DFT results

Formula, Symmetry, Case, Functional, Remark, Result, lab value
ordered ZnSe0.5S0.5, P-4m2, -, CHGNet 0.3.0 (machine-learned potential), -, lowest optical phonon frequency at Γ (imaginary shown as negative) 94.45 cm^-1, -
HfSi3C2Ge2, Cm, -, PET-MAD-S 1.6 (machine-learned potential), -, lowest optical phonon frequency at Γ (imaginary shown as negative) 81.59 cm^-1, -
BiSbSeTe2, -, atomically thin sheet, MACE-MPA-0 (machine-learned potential), -, lowest optical phonon frequency at Γ (imaginary shown as negative) 43.38 cm^-1, -
ScBiSb2Se6, -, atomically thin sheet, GLLB-SC, -, hole conductivity effective mass (directional harmonic mean) 1.016 m0, -
HfPtSe2Te2, P2/m, external pressure of 1 GPa, r2SCAN+D3(BJ), -, density of states N(E) averaged over approximately E_F ± 0.2 eV 0.173 states/eV per atom, -
Mn3Co2Ni7, P2/m, under biaxial strain of -0.8% in the (001) plane, DFT (PBEsol), -, atomic volume 10.5 Å³ per atom, -
10H-SiC, P3m1, "under uniaxial strain of +2% in the [1-100] direction, other dimensions fixed", GFN1-xTB (tight binding), -, m_e* 0.61 m0, "unstrained SiC (α, P63mc): electron mass = 0.6 m_e (averaged effective mass)"
Co2PdPtCu4, P4mm, -, SevenNet-0 (machine-learned potential), -, K_0 151 GPa, -
W2Ti2SeSTe6, Pm, -, rev-vdW-DF2, -, calculated density 7.467 g cm⁻³; mean NN distance 2.615 Å; a-axis length 6.111 Å; b-axis length 3.519 Å; lattice parameter c 13.87 Å; angle between the a and c axes of the conventional cell 91.81 °, -
anti-Ruddlesden-Popper Ba4Sb2O, -, "ε_[110] = +1.5%, uniaxial", r2SCAN meta-GGA, -, atomic volume 36.8 Å³ per atom, unstrained Ba4Sb2O (I4/mmm): volume = 33.55 Å³/atom (diffraction)
Ga5AlP5As, Cm, under biaxial strain of -1% in the (001) plane, DFT-LDA, -, maximum first-shell Al–neighbour separation r_max 2.465 Å; strain perpendicular to the (001) plane 0.719 %, -
ordered Ga0.5Al0.5As, P3m1, -, DFT (PBE), -, atomic volume 23.6 Å³ per atom, -
ordered ScGa0.5Al0.5O3, Cm, -, DFT (PBEsol), -, atomic volume 11.0 Å³ per atom, -
Hf3Zr3N4O6, Cm, +0.75% shear strain between [001] and [100], DFT (PBE), -, m_e* 1.05 m0, -
CsCl-type NiMn, -, under biaxial strain of -2% in the (001) plane, DFT (PBE), doubtful, E_strain 0.551 meV atom⁻¹, -
InRuSn4, I4/mcm, -, r2SCAN meta-GGA, without LO-TO splitting, ω_max(Γ) 163 cm^-1, -
NbRe2, I4/mmm, -, optB88-vdW, -, atomic volume 16.1 Å³ per atom, -
AgLaNb2O7, I-4m2, external pressure of 2.5 GPa, DFT (PBE), -, atomic volume 14.8 Å³ per atom, AgLaNb2O7 (I41/acd) at ambient pressure: volume = 14.63 Å³/atom (diffraction)
rocksalt CrN, Fm-3m, -, DFT (PBEsol), not the ground state, magnetic moment per atom 0.93 μB per atom, -
MgCd2GeO4, Amm2, using the MgCd2SnO4 cell parameters, SCAN, -, calculated smallest valence-to-conduction band gap at the same k-point 0.874 eV, -
ordered Ge0.5Si0.5O2, P63, -, MACE-MPA-0 (machine-learned potential), -, lowest optical phonon frequency at Γ (imaginary shown as negative) -55.70 cm^-1, -
Al3NAs2, P3m1, -, DFT (PBE), -, ΔH_f -0.38 eV per atom, -
LaYO3, Cm, "+2% biaxial strain in the (001) plane, other dimensions held", DFT (PBE), -, calculated smallest valence-to-conduction band gap at the same k-point 3.649 eV, -
ordered MnS0.5Te0.5, P21/m, "ε_[001] = -2.4%, uniaxial", SevenNet-0 (machine-learned potential), -, atomic volume 20.3 Å³ per atom, -